Simulation summary

compound; symmetry; method; result; measured
skutterudite cobalt triphosphide; -; DFT (PBEsol); lattice parameter a 7.639 angstrom; a = 7.707 Å
monoclinic Sb4SeTe5; C2/m; DFT (PBE); minimum interatomic distance 3.004 angstrom; -